Calculated properties

At the HSE06 hybrid DFT level, L12 Ir<sub>3</sub>Ta in Pm-3m (at 8 GPa) shows a V/N of 14.3 Å³/atom. As measured, Ir3Ta (Pm-3m) at ambient pressure has a volume of 14.67 Å³/atom (diffraction). At the PET-OMat-S (machine-learned potential) level, alpha-VSr<sub>2</sub>O<sub>4</sub> in I4/mmm (biaxial ε<sub>∥</sub> = +3%, (001) plane) shows a V/N of 14.4 Å³/atom. Experiment gives unstrained VSr2O4 (I4/mmm) a volume of 13.22 Å³/atom (diffraction). According to PET-OMat-S (machine-learned potential), HgGa4P4Te in R3m has a V/N of 23.3 Å³/atom. According to DFT (PBEsol), SnInCu<sub>10</sub> in C2/m (biaxial ε<sub>∥</sub> = -2.4%, (010) plane) has a V/N of 12.7 Å³/atom. According to r2SCAN+D4, KSe<sub>8</sub> in I4/mmm has a V/N of 34.0 Å³/atom. At the HSE06 hybrid DFT level, InGa3S2Se4 in P1 shows a V/N of 25.8 Å³/atom. At the SOGGA level, Li<sub>5</sub>PS in P4/mmm shows a V/N of 13.7 Å³/atom. According to r2SCAN+rVV10, CuTa in Cmcm has a V/N of 14.6 Å³/atom. According to r2SCAN-L, Ti<sub>4</sub>Si<sub>2</sub>CN in P-3m1 has a V/N of 12.6 Å³/atom. According to DFT (PBEsol), AuKC<sub>2</sub> in P4/mmm has a V/N of 23.2 Å³/atom. At the MACE-MPA-0 (machine-learned potential) level, Ga<sub>2</sub>NiCo in P4/mmm shows a V/N of 12.2 Å³/atom. According to r2SCAN+rVV10, Sr2PbSnO6 in P21/c has a V/N of 13.9 Å³/atom. At the WC level, cubic perovskite MoBaO<sub>3</sub> in Pm-3m (under uniaxial strain of -1% in the [001] direction) shows a V/N of 12.9 Å³/atom. At the HSE12s level, AlV<sub>3</sub>Nb<sub>2</sub> in R-3m shows a V/N of 14.9 Å³/atom. According to HSE06 hybrid DFT, AlGaB<sub>2</sub>AsP<sub>3</sub> in Pm has a V/N of 16.4 Å³/atom. According to r2SCAN meta-GGA, CoMnZrGe in F-43m (biaxial ε<sub>∥</sub> = +1.5%, (001) plane) has a V/N of 13.8 Å³/atom. At the DFT (PBEsol) level, Ni4InAl3 in P4/mmm shows a V/N of 12.5 Å³/atom. According to r2SCAN meta-GGA, Sn<sub>2</sub>GePb<sub>5</sub> in Pm (biaxial ε<sub>∥</sub> = +1.5%, (001) plane) has a V/N of 38.5 Å³/atom. At the r2SCAN+D3(BJ) level, Bi<sub>4</sub>As<sub>2</sub>S<sub>3</sub> in P-3m1 shows a V/N of 26.3 Å³/atom. At the optB88-vdW level, WSrBa<sub>2</sub>O<sub>6</sub> in Fm-3m shows a V/N of 16.3 Å³/atom. At the HSE06 hybrid DFT level, Sn<sub>4</sub>Cu<sub>2</sub>Ni in C2/m shows a V/N of 19.1 Å³/atom. According to PET-MAD-S 1.6 (machine-learned potential), AgBiSe in Pnma has a V/N of 30.5 Å³/atom. At the r2SCAN+D3(BJ)-ATM level, GaBiO<sub>3</sub> in Cm (at 6 GPa) shows a V/N of 12.1 Å³/atom. At the OFR2 level, In<sub>5</sub>Mg<sub>3</sub>Pt<sub>4</sub> in P-43m shows a V/N of 20.9 Å³/atom.